{"formula": "HfWN2", "sg": "P-6m2", "case": "-1.2% biaxial strain in the (0001) plane", "xc": "DFT-PBE", "lattice constant a [Å]": 2.930, "lattice constant c [Å]": 5.812, "density [g/cm³]": 15.00, "mean distance to the nearest neighbour [Å]": 2.186, "shortest distance from W to its first shell of neighbours [Å]": 2.140, "longest distance from W to its first shell of neighbours [Å]": 2.140}
{"formula": "AlTaO4", "sg": "P-4m2, tetragonal", "xc": "DFT-PBE", "formation energy [eV per atom]": -2.75}
{"formula": "GaBNSb", "sg": "Pmm2, orthorhombic", "case": "on the lattice of AlBNSb", "xc": "vdW-DF-C09", "density of states within about 0.2 eV of the Fermi level [states/eV per atom]": 0.266}
{"formula": "ordered In0.75Ga0.125Al0.125N", "sg": "P3m1, trigonal", "case": "-4.5% uniaxial strain along [0001]", "xc": "DFT-PBEsol", "lattice constant a [Å]": 6.956, "lattice constant c [Å]": 5.318, "density [g/cm³]": 6.689, "mean distance to the nearest neighbour [Å]": 1.991, "shortest distance from In to its first shell of neighbours [Å]": 2.110, "longest distance from In to its first shell of neighbours [Å]": 2.165}
{"formula": "CoFeB", "sg": "Ima2, orthorhombic", "case": "+1.6% biaxial strain in the (001) plane", "xc": "MACE-MPA-0 (machine-learned potential)", "energy relative to the unstrained cell [meV/atom]": 6.566, "mean in-plane stress, positive in tension [GPa]": 7.309}
{"formula": "PbSiP2", "sg": "P3m1, trigonal", "xc": "optB88-vdW", "theoretical smallest direct gap [eV]": 0.595}
{"formula": "Fe4PtNi3", "sg": "C2/m, monoclinic", "xc": "vdW-DF-C09", "net magnetic moment [μB per atom]": 1.59}
{"formula": "Sc2YAlO6", "sg": "R3, rhombohedral", "xc": "MACE-MPA-0+D3(BJ) (machine-learned potential)", "shear modulus (Hill average) [GPa]": 84.27, "Young's modulus (Hill average) [GPa]": 215.8, "elastic constant C11 [GPa]": 320.8, "elastic constant C12 [GPa]": 144.0, "elastic constant C13 [GPa]": 100.9, "elastic constant C33 [GPa]": 199.8}
{"formula": "VSnS4", "sg": "P2/m, monoclinic", "xc": "HSEsol", "remark": "not the ground state", "net magnetic moment [μB per atom]": 0.00}
{"formula": "tetragonal PbTiO3", "sg": "P4mm, tetragonal", "xc": "PW91", "volume [Å³ per atom]": 14.0, "experimental value": "volume 12.67 Å³/atom (158 K, diffraction)"}
{"formula": "SnHgTeSe", "case": "2D sheet, +1.5% uniaxial strain in its plane, at right angles to a shortest lattice vector", "xc": "DFT-PBE", "lattice constant a [Å]": 5.883, "lattice constant b [Å]": 6.079, "mean distance to the nearest neighbour [Å]": 2.893, "height between the outermost atoms [Å]": 3.694, "shortest distance from Se to its first shell of neighbours [Å]": 2.703, "longest distance from Se to its first shell of neighbours [Å]": 3.056}
{"formula": "Zr5HfN6", "sg": "Pmmm, orthorhombic", "xc": "DFT-PBE", "density of states within about 0.4 eV of the Fermi level [states/eV per atom]": 0.311}